Simulation summary

Crystal, Space group, Case, experimental value, Method, Remark, Result
RuPdGe, #129, -, -, r²SCAN, doubtful, magnetic moment 0.44 μ_B/atom
AlB5N6, #38, -, -, PBE+D3(BJ), -, maximum distance from N to its first-shell neighbors 1.537 Å
ordered CdS0.5Se0.5, #156, +3% uniaxial strain along [0001], -, revTPSS, -, strain energy per atom 4.011 meV per atom; uniaxial tensile stress (negative in compression) 1.698 GPa
ordered SnS0.25Se0.375Te0.375, #25, +1% biaxial strain in the (010) plane, -, SevenNet-0 (machine-learned potential), -, mean atomic volume 30.2 A^3/atom
ordered MoS1.5Se0.5, #156, -, -, GGA-PBEsol, -, density of states within about 0.2 eV of the Fermi energy 0.427 states/eV per atom
NiAl3, #166, +1.5% biaxial strain in the (0001) plane, -, rev-vdW-DF2, -, density of states within about 0.2 eV of the Fermi energy 0.320 states/eV per atom
ordered Ga0.5Al0.5As0.5P0.5, #6, -4.5% uniaxial strain along [010], -, optB88-vdW, -, calculated Eg^dir 1.150 eV
Pt3Al3BC, #38, on the lattice of Pt3Ga3BC, -, GGA-PBE, -, "average distance from each atom to its closest neighbor 2.176 Å; ⟨dNN⟩ (Al site, 2-fold coordination) 2.265 Å"
Cu2ScAlO4, C2/m, -, -, GGA-PBEsol, -, "⟨dNN⟩ (Sc site, 6-fold coordination) 2.086 Å"
TaCoC, #51, -, -, GGA-PBE, -, maximum local spin moment 0.500 μ_B
Ba3TaTi2O9, #123, +3.38% shear strain between [100] and [001], -, r²SCAN, -, average distance from each atom to its closest neighbor 2.146 Å; shortest Ba–neighbor distance in the first coordination shell 2.726 Å; maximum distance from Ba to its first-shell neighbors 3.016 Å
zinc-blende CdTe, F-43m, -3% uniaxial strain along [111], unstrained CdTe (F-43m): volume = 34.01 Å³/atom (diffraction), PET-MAD-S 1.6 (machine-learned potential), -, mean atomic volume 34.8 A^3/atom
ordered PtPdGe0.5Si1.5, #6, -1.2% uniaxial strain along [100], -, GGA-PBEsol, -, mean atomic volume 15.0 A^3/atom
Pb2HfSnO6, C2/m, -, -, r²SCAN, -, calculated density 9.793 g/cc; average distance from each atom to its closest neighbor 2.177 Å; cell parameter a 9.990 Å; b 5.791 Å; unit cell dimension c 5.824 Å; β (conventional cell) 125.6 deg
GeSi9, R3m, "+3% biaxial strain in the (0001) plane, other dimensions held", -, GGA-PBEsol, -, directionally averaged hole effective mass (harmonic mean) 0.203 m_0
Y3ScCu4, Im-3m, -1% biaxial strain in the (111) plane, -, r²SCAN, -, cell parameter a 6.793 Å; calculated density 5.995 g/cc; average distance from each atom to its closest neighbor 2.930 Å; shortest Sc–neighbor distance in the first coordination shell 2.930 Å; maximum distance from Sc to its first-shell neighbors 2.978 Å; lattice strain perpendicular to the (111) planes 0.831 %
ordered Ta0.5Nb0.5As0.25P0.75, #25, -, -, r²SCAN, -, mean atomic volume 16.2 A^3/atom
CdMnSeTe, #8, +1.5% uniaxial strain along [100], -, GGA-PBEsol, -, magnetic moment 0.00 μ_B/atom
ordered BaZr0.5Ti0.5O3, #99, -, -, GGA-PBE, without LO-TO splitting, highest phonon wavenumber at q = 0 (without LO–TO splitting) 666 cm-1
Zn7S6Se, #44, -1.5% biaxial strain in the (001) plane, -, GGA-PBEsol, -, CBM effective mass 0.16 m_0
In2Ge2O7, Fd-3m, +1% biaxial strain in the (110) plane, -, PBE+D3(BJ), -, CBM effective mass 0.18 m_0
WZ GaAs, -, "+1.5% biaxial strain in the (0001) plane, other dimensions held", -, RPBE, -, lowest ω_opt(Γ) (< 0 if imaginary) 54.47 cm-1
ordered Ta0.75Nb0.25Se2, -, two-dimensional crystal, -, LDA, -, heat of formation -0.78 eV/atom
YSc4GaN6, Cm, +1% biaxial strain in the (100) plane, -, r²SCAN, -, mean atomic volume 12.0 A^3/atom
CoNi4Cu5, P-6m2, at 20 GPa, -, revPBE, -, density of states within about 0.2 eV of the Fermi energy 0.817 states/eV per atom; DOS spin polarization near EF -22.63 %; maximum local spin moment 1.521 μ_B
TlIn3SbBi3, Amm2, +3% biaxial strain in the (001) plane, -, MACE-MPA-0 (machine-learned potential), -, mean atomic volume 31.5 A^3/atom
MgMnSe2, Cm, +1% biaxial strain in the (001) plane, -, GGA-PBE, -, cell parameter a 15.65 Å; b 4.276 Å; unit cell dimension c 9.872 Å; calculated density 3.706 g/cc; average distance from each atom to its closest neighbor 2.568 Å; shortest Se–neighbor distance in the first coordination shell 2.545 Å
NaMg4Sc, #216, -, -, SevenNet-0 (machine-learned potential), -, lowest ω_opt(Γ) (< 0 if imaginary) 92.40 cm-1
Hg6S3Te2Se, #157, -, -, revTPSS, -, calculated bandgap 0.00 eV
4H-SiC, -, "+4.5% biaxial strain in the (0001) plane, other dimensions held", -, GGA-PBE, -, strain energy per atom 70.02 meV per atom; mean biaxial stress (tension positive) 21.55 GPa
NbPtTe4, #10, on the lattice of VPtTe4, -, PBE+D3(BJ), -, calculated bandgap 0.00 eV
orthorhombic FeS2, -, +2% biaxial strain in the (001) plane, -, PET-MAD-S 1.6 (machine-learned potential), -, strain energy per atom 11.67 meV per atom; mean biaxial stress (tension positive) 6.724 GPa